Calculated properties

crystal & symmetry & system & theory & remark & result & measured \\
\hline
YRh2Zn2 & P4/mbm & (101) surface, 11.2 Å film & HISS & doubtful: it includes the strain energy of another functional's geometry & specific surface energy 1.14 J m⁻² & - \\
TlHF2 & I4/mcm & - & vdW-DF3-opt2 & - & calculated E_g 3.55 eV & - \\
Y5Ni2Te & Fmmm & Se substituting for Te, 1 in 4 & DFT-r2SCAN & - & substitution energy -0.33 eV & - \\
NiWO4 & P2/c & H substituting for O (next to 1 Ni and 2 W), 6.25% H & DFT-r2SCAN & not the ground state & total spin magnetic moment of the cell 7 Bohr magnetons; maximum atom-resolved spin moment 1.635 Bohr magnetons & - \\
Nb2Co3Ge & P6_3/mmc & (10-10) slab, film 8.4 angstroms in thickness & DFT-r2SCAN & - & average nearest-neighbor distance 2.393 Å; z_max − z_min of the slab's atomic positions 7.073 Å; shortest interatomic contact 2.196 Å & - \\
SrInAlGe2 & P3m1 & - & DFT-HSE06 & - & electronic density of states near the Fermi level (within about 0.4 eV) 0.086 states/eV per atom & - \\
ScZr2N3 & P-3m1 & - & SevenNet-0 (machine-learned potential) & - & lowest zone-centre optic mode frequency (negative when imaginary) 122.6 cm⁻¹ & - \\
Zr2InGa2 & P4/mbm & - & DFT-PBEsol & - & electronic density of states near the Fermi level (within about 0.4 eV) 0.474 states/eV per atom & - \\
AgAuCuSn & P21/m & (001) surface, 10.4 Å film & DFT-HSE06 & doubtful & E_vac − E_F 4.59 eV & - \\
CaCo6As4 & P-6m2 & Pd substituting for Co (11-fold site), 1 in 18 & DFT-HSE06 & doubtful: it includes the strain energy of another functional's geometry & substitution energy -0.62 eV & - \\
NbWAl6 & C2/m & (010) surface, 9.7 Å film & DFT-PBEsol & - & specific surface energy 1.93 J m⁻² & - \\
Nb2Mo2S7Se & P3m1 & - & GFN1-xTB (tight binding) & doubtful: it relaxed to a cell whose proportions differ from the given one's by over 8% & electronic density of states near the Fermi level (within about 0.4 eV) 0.480 states/eV per atom & - \\
zinc telluride & F-43m & W-for-Zn substitution, on 1 of 16 sublattice sites & MACE-MPA-0 (machine-learned potential) & - & substitution energy 4.37 eV & - \\
CoAu2CuSn4 & P3m1 & - & DFT-HSE06 & doubtful: it includes the strain energy of another functional's geometry & ΔH_f 0.00 eV/atom & - \\
Fr2SnI4 & I4/mmm & - & r2SCAN+rVV10 & - & m_e* 0.18 m0 & - \\
LiFeAl2O6 & C2/m & (010) surface, 8.4 Å film & HISS & not the ground state; doubtful: it includes the strain energy of another functional's geometry & specific surface energy 1.49 J m⁻² & - \\
GeSi8C & R3m & Pb-for-Si substitution (site 1 of 8), on 1 of 32 sublattice sites & TM & - & electronic density of states near the Fermi level (within about 0.4 eV) 0.103 states/eV per atom & - \\
ordered Sc2In0.5Ga0.5N & P-6m2 & (11-20) slab, film 6.4 angstroms in thickness & DFT-HSE06 & - & calculated E_g 0.00 eV & - \\
Ta3W3Mo & R3m & (11-20) slab, film 6.8 angstroms in thickness & DFT-HSE06 & - & E_vac − E_F 4.86 eV & - \\
ScCoPdAl & F-43m & neutral Co vacancy, 32-atom cell & DFT-PBEsol & - & electronic density of states near the Fermi level (within about 0.4 eV) 0.571 states/eV per atom; spin polarization near E_F 1.98 %; total spin magnetic moment of the cell 4.355 Bohr magnetons; maximum atom-resolved spin moment 0.729 Bohr magnetons & - \\
PdPb2 & I4/mcm & - & HISS & - & calculated E_g 0.00 eV & band gap 0 eV (a metal, no gap) \\
Ni4Cu3Al7 & Amm2 & Zn-for-Ni substitution (site 3 of 4), 12.5% Zn doping & mBEEF & - & electronic density of states near the Fermi level (within about 0.4 eV) 0.275 states/eV per atom & - \\
ScNi2Si & P6_3/mmc & neutral native Si interstitial, 32 atoms per supercell & HSE12 & - & electronic density of states near the Fermi level (within about 0.4 eV) 0.276 states/eV per atom & - \\
CdZnGeO4 & Cm & neutral Ge vacancy (6-fold site), 28 atoms per supercell & DFT-PBEsol & - & total spin magnetic moment of the cell 4 Bohr magnetons; maximum atom-resolved spin moment 0.649 Bohr magnetons & - \\
Ga2AlP3 & Cm & neutral Al vacancy (site 1 of 2), 36 atoms per supercell & MS1 & - & calculated largest energy gap near the Fermi level 1.218 eV; calculated HOMO-LUMO gap 0.053 eV & - \\
MgZnAl & P31m & - & LAK & - & electronic density of states near the Fermi level (within about 0.4 eV) 0.306 states/eV per atom & - \\
TiRh3In2 & Cmmm & - & DFT-PBEsol & - & ΔH_f -0.60 eV/atom & - \\
BaGe7P12 & R-3 & Pb-for-Ge substitution (6-fold site), 14.3% Pb doping & HISS & - & calculated largest energy gap near the Fermi level 1.446 eV; calculated HOMO-LUMO gap 1.446 eV & undoped BaGe7P12 (R-3): band gap 1.6 eV (powder, diffuse reflectance) \\
Sr2Cu3InSn4 & P-4m2 & Li-for-Cu substitution (5-fold site), on 1 of 12 sublattice sites & PET-OMAD-S (machine-learned potential) & - & substitution energy -0.28 eV & - \\
Ba3SiO5 & P-43m & - & TASK & doubtful & m_e* 1.12 m0 & - \\
Y2NiGe6 & Amm2 & (010) surface, 5.9 Å film & DFT-r2SCAN & - & electronic density of states near the Fermi level (within about 0.2 eV) 0.505 states/eV per atom & - \\
RhPtCu4 & P4/mmm & - & DFT-r2SCAN & - & mean atomic volume 12.6 Å³ per atom & - \\